DFT results

## S4Se4Sn3Ti (space group #5), P substitutional on Se (P_Se) (site 1 of 2), 1 of 8 replaced
hybrid DFT (HSE06) results
remark: doubtful: the cell isn't fully relaxed
computed maximum bandgap in the neighbourhood of the Fermi energy: 0.527 eV
computed HOMO-LUMO gap: 0.000 eV

## H3NNaO3P (space group #173), Sr substitutional on Na (Sr_Na), 1 of 6 replaced
PBEsol+D3(BJ) results
computed maximum bandgap in the neighbourhood of the Fermi energy: 4.894 eV
computed HOMO-LUMO gap: 0.000 eV

## cassiterite (O2Sn), Be substitutional on Sn (Be_Sn), 1 of 16 replaced
DD-r2SCANH results
computed maximum bandgap in the neighbourhood of the Fermi energy: 3.311 eV
computed HOMO-LUMO gap: 3.311 eV
net spin magnetization integrated over the cell: 2 Bohr magnetons
largest atomic spin magnetic moment: 0.879 Bohr magnetons
expt.: O2Sn (P42/mnm): band gap 3.7 eV (n-type)

## Cd3SeTe2 (space group P63mc), S substituting for Te (site 2 of 2), 1 in 12
hybrid DFT (HSE06) results
computed maximum bandgap in the neighbourhood of the Fermi energy: 1.138 eV
computed HOMO-LUMO gap: 1.138 eV

## Al7As3P4 (space group #146)
hybrid DFT (HSE06) results
computed maximum bandgap in the neighbourhood of the Fermi energy: 2.196 eV
computed HOMO-LUMO gap: 2.196 eV

## GaIn5Se5Te (space group #156)
GW (G0W0 from r2SCAN) results
computed maximum bandgap in the neighbourhood of the Fermi energy: 1.212 eV
computed HOMO-LUMO gap: 1.212 eV

## BrCsF2Sn (space group #8), neutral F vacancy (V_F), 35-atom simulation cell
DFT (r2SCAN) results
computed maximum bandgap in the neighbourhood of the Fermi energy: 1.653 eV
computed HOMO-LUMO gap: 1.292 eV

## Cd4STe3 (space group #31), Hg substitutional on Cd (Hg_Cd) (site 3 of 3), 1 of 16 replaced
DFT (r2SCAN) results
computed maximum bandgap in the neighbourhood of the Fermi energy: 1.078 eV
computed HOMO-LUMO gap: 1.078 eV

## zinc-blende GaN, Au substitutional on Ga (Au_Ga), 1 of 16 replaced
hybrid DFT (HSE06) results
computed maximum bandgap in the neighbourhood of the Fermi energy: 1.299 eV
computed HOMO-LUMO gap: 0.000 eV
net spin magnetization integrated over the cell: 2 Bohr magnetons
largest atomic spin magnetic moment: 0.500 Bohr magnetons
expt.: undoped GaN (cubic, F-43m): band gap 3.23 eV (300 K)

## RbCrC2O6 (space group R-3), Si substituting for C, 1 in 8
hybrid DFT (HSE06) results
computed maximum bandgap in the neighbourhood of the Fermi energy: 4.509 eV
computed HOMO-LUMO gap: 4.509 eV
net spin magnetization integrated over the cell: 12 Bohr magnetons
largest atomic spin magnetic moment: 2.647 Bohr magnetons

## O8Sr7Ta (space group #139), long dopant–dopant distance
DFT (PBEsol) results
computed maximum bandgap in the neighbourhood of the Fermi energy: 1.976 eV
computed HOMO-LUMO gap: 0.000 eV

## In2GaP2As (space group Cm), Cd substituting for In (next to 1 As and 3 P), 1 in 12
DFT (r2SCAN) results
computed maximum bandgap in the neighbourhood of the Fermi energy: 0.816 eV
computed HOMO-LUMO gap: 0.000 eV

## thortveitite-type In2O7Si2, Pd substitutional on In (Pd_In), 1 of 6 replaced
DFT (PBEsol) results
computed maximum bandgap in the neighbourhood of the Fermi energy: 0.693 eV
computed HOMO-LUMO gap: 0.587 eV

## wurtzite CdSe, Sn substitutional on Se (Sn_Se), 1 of 18 replaced
hybrid DFT (HSE06) results
computed maximum bandgap in the neighbourhood of the Fermi energy: 0.346 eV
net spin magnetization integrated over the cell: 2.003 Bohr magnetons
largest atomic spin magnetic moment: 0.531 Bohr magnetons
expt.: undoped CdSe (hexagonal, P63mc): band gap 1.8 eV

## YScCu2O4 (space group P-3m1)
B1WC results
computed maximum bandgap in the neighbourhood of the Fermi energy: 3.750 eV
computed HOMO-LUMO gap: 3.750 eV

## Al2N7Sc2Y3 (space group #12), S substitutional on N (S_N) (next to 3 Al and 3 Y), 1 of 21 replaced
hybrid DFT (HSE06) results
computed maximum bandgap in the neighbourhood of the Fermi energy: 0.706 eV
computed HOMO-LUMO gap: 0.000 eV

## Hg2GeSiP4 (space group I-4), C substituting for P, 1 in 20
hybrid DFT (HSE06) results
remark: doubtful: the k-mesh, or the interpolation on it, may be too coarse
computed maximum bandgap in the neighbourhood of the Fermi energy: 1.417 eV

## F3La (space group #165), Se substitutional on F (Se_F) (next to 8 F and 4 La), 1 of 18 replaced
hybrid DFT (HSE06) results
computed maximum bandgap in the neighbourhood of the Fermi energy: 3.525 eV
computed HOMO-LUMO gap: 2.174 eV
net spin magnetization integrated over the cell: 1 Bohr magnetons
largest atomic spin magnetic moment: 0.623 Bohr magnetons
expt.: undoped F3La (P-3c1): band gap 11.2 eV (at an unstated temperature)

## Pt2SSe7Sn2 (space group #1), neutral S on the Sn site (S_Sn), 36-atom simulation cell
HSE12s results
computed maximum bandgap in the neighbourhood of the Fermi energy: 1.053 eV
computed HOMO-LUMO gap: 1.053 eV

## ilmenite NiTiO3 (space group R-3), Sc substituting for Ni, 1 in 8
DD-PBE0 results
remark: not the ground state
computed maximum bandgap in the neighbourhood of the Fermi energy: 2.428 eV
computed HOMO-LUMO gap: 0.000 eV
net spin magnetization integrated over the cell: 13 Bohr magnetons
largest atomic spin magnetic moment: 1.635 Bohr magnetons

## Cl5Rb2STa (space group #107), Sb substitutional on S (Sb_S), 1 of 4 replaced
hybrid DFT (HSE06) results
computed maximum bandgap in the neighbourhood of the Fermi energy: 1.211 eV
computed HOMO-LUMO gap: 0.918 eV
net spin magnetization integrated over the cell: 1 Bohr magnetons
largest atomic spin magnetic moment: 0.534 Bohr magnetons

## Cu2AlBSe4 (space group I-4), Ni substituting for B, 1 in 4
DD-RSH-CAM results
remark: doubtful: the moment doesn't fit the electron count, so bands are partly filled on this k-mesh
computed maximum bandgap in the neighbourhood of the Fermi energy: 2.126 eV
computed HOMO-LUMO gap: 0.000 eV
net spin magnetization integrated over the cell: 1.497 Bohr magnetons
largest atomic spin magnetic moment: 1.731 Bohr magnetons

## FePO4 (space group C2), Si substituting for P, 1 in 4
hybrid DFT (HSE06) results
computed maximum bandgap in the neighbourhood of the Fermi energy: 3.068 eV
computed HOMO-LUMO gap: 0.473 eV
net spin magnetization integrated over the cell: 0.999 Bohr magnetons
largest atomic spin magnetic moment: 4.185 Bohr magnetons

## LuO6Sc2Y (space group #146), neutral Y interstitial (Y_i), 40-atom simulation cell
hybrid DFT (HSE06) results
computed maximum bandgap in the neighbourhood of the Fermi energy: 4.793 eV
computed HOMO-LUMO gap: 0.000 eV

## Mg7O8Zn (space group #123), Ca substitutional on Mg (Ca_Mg) (site 4 of 4), 1 of 28 replaced
HSE03 results
computed maximum bandgap in the neighbourhood of the Fermi energy: 4.580 eV
computed HOMO-LUMO gap: 4.580 eV

## scheelite-type MoO4Sr (space group #88)
revPBE0 results
computed maximum bandgap in the neighbourhood of the Fermi energy: 5.997 eV
computed HOMO-LUMO gap: 5.997 eV

## AgBC4N4 (space group #215), Ni substitutional on Ag (Ni_Ag), 1 of 4 replaced
hybrid DFT (HSE06) results
computed maximum bandgap in the neighbourhood of the Fermi energy: 1.781 eV
computed HOMO-LUMO gap: 1.184 eV
net spin magnetization integrated over the cell: 1 Bohr magnetons
largest atomic spin magnetic moment: 1.055 Bohr magnetons

## minium (O4Pb3)
DD-r2SCANH results
computed maximum bandgap in the neighbourhood of the Fermi energy: 2.692 eV
computed HOMO-LUMO gap: 2.692 eV
expt.: band gap 2.1 eV (powder, optical)

## Cu2SSeTeZr (space group #2), neutral Cu on the S site (Cu_S), 24-atom simulation cell
r2SCANh results
remark: doubtful
computed maximum bandgap in the neighbourhood of the Fermi energy: 0.380 eV
computed HOMO-LUMO gap: 0.380 eV

## GeSi3 (space group #156), B substitutional on Si (B_Si) (site 3 of 6), 1 of 24 replaced
hybrid DFT (HSE06) results
remark: doubtful: the k-mesh, or the interpolation on it, may be too coarse
computed maximum bandgap in the neighbourhood of the Fermi energy: 0.772 eV

## B2C2Mg (space group #58), neutral C on the B site (C_B), 60-atom simulation cell
hybrid DFT (HSE06) results
computed maximum bandgap in the neighbourhood of the Fermi energy: 1.061 eV
computed HOMO-LUMO gap: 0.054 eV
largest atomic spin magnetic moment: 0.180 Bohr magnetons

## SnZnO2 (space group Pm), neutral Zn interstitial, 32-atom cell
HISS results
computed maximum bandgap in the neighbourhood of the Fermi energy: 1.360 eV
computed HOMO-LUMO gap: 1.360 eV